1. 3C-carborundum [#216], -2.4% [001] uniaxial strain: DFT-LDA hole conductivity effective mass (directional harmonic mean) 0.522 m0 [expt.: unstrained SiC (3C, F-43m): hole mass 0.45 m_e]
2. Cs4RhAgC4 [P-3m1]: DFT (PBEsol) (remark: doubtful) c-axis lattice parameter 10.51 Å, mean Ag-site bond distance (CN = 2) 2.007 Å
3. trigonal platinum dibismuthide (PtBi₂) [#157]: DFT (PBE) mean atomic volume 27.1 Å^3/atom [expt.: PtBi2 (Pa-3): volume 25.09 Å³/atom (diffraction)]
4. orthorhombic ordered Zr₀.₂₅Ti₀.₇₅Se₂ [#21]: SevenNet-l3i5 (machine-learned potential) lowest optical-branch frequency at the BZ center (negative for an imaginary mode) -94.71 cm^-1
5. rhombohedral ScAl₃O₆ [#146]: MACE-MPA-0+D3(BJ) (machine-learned potential) C44 112.5 GPa, polycrystalline Poisson's ratio ν (Hill average) 0.267, polycrystalline P-wave velocity 9.612 km s⁻¹, aggregate shear-wave velocity V_S 5.416 km s⁻¹, Θ_D (elastic) 854.3 K
6. trigonal WSiC₂ [#156], biaxially strained by -2% in the (0001) plane: DFT (PBEsol) N(E) within ~0.2 eV of E_F 0.410 states/eV per atom
7. rhombohedral HfSiC₂ [#160], +1% [11̄00] uniaxial strain: DFT (PBEsol) calculated E_gap 1.13 eV
8. rhombohedral ordered Ga₀.₂₅Al₀.₇₅Sb [#160], biaxially strained by +0.75% in the (0001) plane: DFT (PBE) mean atomic volume 30.5 Å^3/atom
9. CdCl2-type nickelous chloride: r²SCAN+rVV10 hole conductivity effective mass (directional harmonic mean) 1.178 m0, largest on-site spin moment 1.563 μB [expt.: ordered moment 2.11 μB (CdCl2 type, for Ni)]
10. trigonal Ge₅C₃ [#156], at p = 12 GPa: revTPSS N(E) within ~0.2 eV of E_F 0.258 states/eV per atom
11. tetragonal perovskite barium metatitanate, biaxially strained by -1% in the (001) plane: CHGNet 0.3.0+D3(BJ) (machine-learned potential) mean atomic volume 13.0 Å^3/atom [expt.: unstrained BaTiO3 (P4mm): volume 12.85 Å³/atom (diffraction)]
12. rhombohedral ordered Sn₀.₂Si₀.₃Ge₀.₅ [#160], -4.5% [11̄00] uniaxial strain: rev-vdW-DF2 N(E) within ~0.2 eV of E_F 0.096 states/eV per atom
13. orthorhombic BiSc₂N₃ [#71]: DFT (PBE) hole conductivity effective mass (directional harmonic mean) 0.213 m0, Voigt–Reuss–Hill shear modulus 98.72 GPa, modulus of elasticity (Hill average) 246.4 GPa
14. antiperovskite tetracobalt nitride, in the Mn₄N lattice: DFT (PBE) N(E) within ~0.2 eV of E_F 1.342 states/eV per atom, spin polarisation in the vicinity of the Fermi level -81.36 %, largest on-site spin moment 1.953 μB [expt.: Co4N (Pm-3m): ordered moment 1.43 μB (film, for Co, 300 K, XMCD)]
15. cubic perovskite SrNbO3 [Pm-3m], -0.5% biaxial strain in the (001) plane: WC E_strain 0.777 meV/atom, average in-plane normal stress (+ tensile, − compressive) -2.022 GPa
16. zinc-blende ZnO: WC mean atomic volume 11.8 Å^3/atom [expt.: ZnO (P63mc): volume 11.90 Å³/atom (298 K, diffraction)]